Simulation summary

According to AM05, In₂Ga₄PAs₅ (space group Pmm2) has a cell volume per atom of 24.0 Å^3/atom.
According to PET-OMat-S (machine-learned potential), Cu₂CdGeSSe₃ (space group Cm) (at p = 2 GPa) (remark: without LO-TO splitting) has a highest phonon wavenumber at q = 0 (without LO–TO splitting) of 332 cm-1.
At the AM05 level, Cu₂AgZn (space group P4/mmm) shows a calculated electronic band gap of 0.00 eV.
At the r2SCAN meta-GGA level, SrAu₂SiSSe₃ (space group P1) shows a cell volume per atom of 26.4 Å^3/atom.
According to HSE06 hybrid DFT, MoMnFeAl (space group P4mm) (+3.6% biaxial strain in the (100) plane) has a density of states N(E) averaged over approximately EF ± 0.2 eV of 0.197 states/eV per atom, an average electron speed at the Fermi level of 4.293 10⁵ m/s, a strain energy of 45.44 meV atom⁻¹ and an average in-plane stress (tensile positive) of 15.34 GPa.
At the PET-OMat-S (machine-learned potential) level, SrMoF6 (space group P312) (-0.8% biaxial strain in the (11-20) plane) (remark: without LO-TO splitting) shows a highest phonon wavenumber at q = 0 (without LO–TO splitting) of 584 cm-1.
At the GGA-PBEsol level, Sr2PdPtSb2 (space group Pc) shows a density of states N(E) averaged over approximately EF ± 0.4 eV of 0.425 states/eV per atom, a Hill-averaged shear modulus GH of 26.49 GPa, a VRH-averaged elastic modulus E of 70.61 GPa, a ν_VRH of 0.333, a longitudinal sound velocity vl (polycrystalline) of 3.725 km s⁻¹ and an isotropic aggregate VS of 1.866 km s⁻¹.
At the optB86b-vdW level, Rh7Al (space group Fm-3m) shows a cell volume per atom of 13.7 Å^3/atom.
At the WC level, PtPd2 (space group Cmcm) shows a density of states N(E) averaged over approximately EF ± 0.2 eV of 1.959 states/eV per atom.
At the GGA-PBEsol level, LaAg₃Zn (space group Cm) shows a theoretical density of 8.590 g/cm^3, an average nearest-neighbor distance ⟨dNN⟩ of 2.674 angstrom, a cell length a of 7.765 angstrom, a cell parameter along the b axis of 6.473 angstrom, a cell length c of 4.995 angstrom and a β angle of the conventional unit cell of 125.6 °.
At the r2SCAN+D3(BJ)-ATM level, Sr3CaO4 (space group Cmmm) shows a ΔHf of -3.07 eV per atom.
According to WC, Hg2CuTi-type Ti₂CoAl has a magnetic moment of 0.50 μB/atom.
According to optB88-vdW, CaAgSeCl (space group R-3m) (+1.5% biaxial strain in the (0001) plane) (remark: doubtful: it relaxed to a cell whose proportions differ from the given one's by over 8%) has a calculated electronic band gap of 1.74 eV.
According to HSE06 hybrid DFT, MgLa₂SiO₆ (space group I4/m) (ε_biax = +1.2% in the (001) plane) has a cell volume per atom of 11.1 Å^3/atom.
At the r2SCAN meta-GGA level, MgCd2O3 (space group Cc) shows a ΔHf of -1.72 eV per atom.
At the r2SCAN meta-GGA level, LiLuRuH₆ (space group F-43m) (remark: without LO-TO splitting) shows a highest phonon wavenumber at q = 0 (without LO–TO splitting) of 1957 cm-1.
At the BLYP level, Al₄N₂PSb (space group Pm) shows a ΔHf of -0.73 eV per atom.
According to PET-OMAD-S (machine-learned potential), TiV₂SiC₄ (space group P3m1) has a min. optical phonon freq. at Γ (imag. as negative) of 96.16 cm-1.
At the GGA-PBEsol level, FeMn4 (space group I4/m) (on the lattice of FeNi4) shows a min. optical phonon freq. at Γ (imag. as negative) of 163.7 cm-1.
At the PET-OMAD-S (machine-learned potential) level, tantalum (space group Im-3m) (ε_biax = -0.5% in the (111) plane) shows a cell volume per atom of 17.6 Å^3/atom. In the lab, unstrained Ta (Im-3m) shows a volume of 18.06 Å³/atom (diffraction).
According to r2SCAN meta-GGA, ordered RbCaAs₀.₅Sb₀.₅ (space group P4mm) has a static dielectric constant κ of 11.4.
According to GGA-PBEsol, Ca6SnPbNF (space group F-43m) has an isotropic aggregate VS of 3.041 km s⁻¹ and a Debye temperature (elastic) of 350.6 K.
According to evGW0@PBEsol, B₂AsSb (space group P-4m2) (applied [100]–[001] shear of +1.5%) has a calculated lowest direct bandgap of 1.398 eV.
At the r2SCAN+D3(BJ) level, CdSbCl (space group P2₁/m) (remark: doubtful: it relaxed to a cell whose proportions differ from the given one's by over 8%) shows a min. optical phonon freq. at Γ (imag. as negative) of 26.87 cm-1.
According to GGA-PBEsol, CsSr2O6I (space group R-3) has a bulk modulus K of 55 GPa.
According to HISS, ordered Sb₂Se₂Te₀.₅S₀.₅ (space group P2/m) (ε_biax = -1% in the (001) plane) has a calculated electronic band gap of 0.56 eV.
According to GGA-PBEsol, In2BAlSb2P2 (space group P1) (remark: doubtful) has an electron band mass of 0.17 m_e.
According to r2SCAN+SOC, ScNi₄Ga (space group Cmmm) has a density of states N(E) averaged over approximately EF ± 0.2 eV of 0.587 states/eV per atom.
At the HSE06 hybrid DFT level, Sb₄AlNAs₄ (space group I-4) (-0.5% [110] uniaxial strain) shows a cell volume per atom of 24.4 Å^3/atom.
According to PET-OMAD-S (machine-learned potential), Zr₃NbN₄ (space group I4/mmm) has a ΔHf of -1.77 eV per atom.
According to SevenNet-0 (machine-learned potential), Mn₂FeAl₃ (space group P4/mmm) has a min. optical phonon freq. at Γ (imag. as negative) of 127.3 cm-1.
According to PET-MAD-S 1.6 (machine-learned potential), BeZnS₂ (space group I-42d) has a ΔHf of -1.14 eV per atom.